crystal; space group; case; method; remark; result; expt.
Mg2Ti2Se5; P21/m; -; r²SCAN+rVV10; -; "maximum local magnetic moment 0.33 μ_B; volume magnetization μ0M 0.00 T"; -
RaBiO3; I4/m; -; AFQMC on cohesion (against r²SCAN); -; AFQMC correction to the cohesive energy 0.02 eV per atom; -
Mg6Sc5Ti7S24; P-3m1; -; r²SCAN; -; volume 20 Å³/atom; -
MoCrRh6; P-6m2; (20-21) surface plane; r²SCAN+rVV10; -; surface formation energy 2.9 J/m2; -
FePdAs; P4/nmm; double counting: fixed, bands: r2scan, kelvin: 600; r²SCAN+DMFT at 600 K with a fixed double counting, paramagnetic; -; "DMFT spectral gap in the paramagnetic state 0.0 eV; largest long-lived local moment of the paramagnet along a single axis from dynamical mean-field theory 0.89 μ_B; largest DMFT instantaneous on-site magnetic moment (z component) 1.90 μ_B"; -
CoHf2Se6; R-3m; -; r²SCAN+rVV10; -; volume 22 Å³/atom; -
Ag2ZnRuO4; P-1; -; r²SCAN; the magnetic order is undecided; magnetic moment 0.0 μB per atom; -
Sn7Ge3; P-3; -; r²SCAN; -; volume 32 Å³/atom; -
FeInIrS5; Cc; -; r²SCAN+rVV10; -; volume 17 Å³/atom; -
Hg2CdF6; Cmce; -; HSE; -; theoretical min. direct gap 3.47 eV; -
FeN; Fm-3m; -; r²SCAN; -; theoretical band gap 0.0 eV; -
Cu4HfO4; P4/mmm; -; r²SCAN; -; formation energy from the elements -1.4 eV per atom; -
Ba2Mn2Zn2As2Te3; I-4m2; -; r²SCAN+rVV10; -; "ρ 5.79 g/cc; formation energy with respect to competing phases 46 meV/atom; cohesive energy 3.57 eV per atom"; -
AlTi2O4; Fd-3m; -; r²SCAN+U; -; volume 11 Å³/atom; -
Ca3ZrO5; Cmcm; -; r²SCAN; -; volume 14 Å³/atom; -
PdCrSe3; P2/m; -; r²SCAN+rVV10; -; "ρ 6.40 g/cc; formation energy with respect to competing phases 92 meV/atom; cohesive energy 3.76 eV per atom; total density of states (TDOS) at EF 0.17 per eV per atom"; -
Sr3Fe2Sc2As2O5; I4/mmm; -; r²SCAN; -; "maximum local magnetic moment 2.95 μ_B; volume magnetization μ0M 0.00 T; lowest energy among non-FM spin configurations, referenced to FM -332.2 meV per magnetic atom"; -
Au3GaO4; P-1; -; r²SCAN; -; magnetic moment 0.0 μB per atom; -
barium oxide; P4_2/mnm; -; r²SCAN; -; magnetic moment 0.0 μB per atom; -
lithium zinc arsenide; P4/nmm; -; r²SCAN; -; bulk modulus 48 GPa; -
CoMn2S3; Pmmn; -; r²SCAN+rVV10; -; volume 18 Å³/atom; -
MnNb11O12; I4/mmm; -; r²SCAN; -; volume 12 Å³/atom; -
Fe2SBr2; C2; -; r²SCAN+rVV10; -; magnetic moment 0.0 μB per atom; -
Y2CoNi9; Imm2; -; r²SCAN; -; volume 13 Å³/atom; -
FePdSb4; P2/m; double counting: fixed, bands: r2scan, kelvin: 600; r²SCAN+DMFT at 600 K with a fixed double counting, paramagnetic; -; "DMFT spectral gap in the paramagnetic state 0.0 eV; largest long-lived local moment of the paramagnet along a single axis from dynamical mean-field theory 0.63 μ_B; largest DMFT instantaneous on-site magnetic moment (z component) 1.72 μ_B"; -
Y2SbO5; I4mm; -; r²SCAN+rVV10; -; magnetic moment 0.0 μB per atom; -
NiAs-type iron monoantimonide; -; -; r²SCAN; -; r²SCAN-calculated μ_0M_s 0.00 T; -
LiY2CoC2; P42/mnm; -; r²SCAN; -; "maximum local magnetic moment 1.50 μ_B; volume magnetization μ0M 0.24 T; absolute DOS spin polarization at EF 33 %; lowest energy among non-FM spin configurations, referenced to FM 6 meV per magnetic atom"; -
silver antimonate; Fd-3m; -; r²SCANh; -; "theoretical min. direct gap 1.93 eV; ρ 6.84 g/cc; formation energy with respect to competing phases -63 meV/atom"; optical gap = 2.3 eV (at room temperature, by spectroscopic ellipsometry, on a polished pressed pellet)
Pd2AuGaO5; P2_1/m; -; r²SCAN; -; formation energy from the elements -0.8 eV per atom; -
B20 manganese monosilicide; -; (1 1 1) surface plane; GGA-PBEsol; -; surface formation energy 2.7 J/m2; -
VSCl; I4_1md; -; HSE; -; theoretical min. direct gap 2.03 eV; -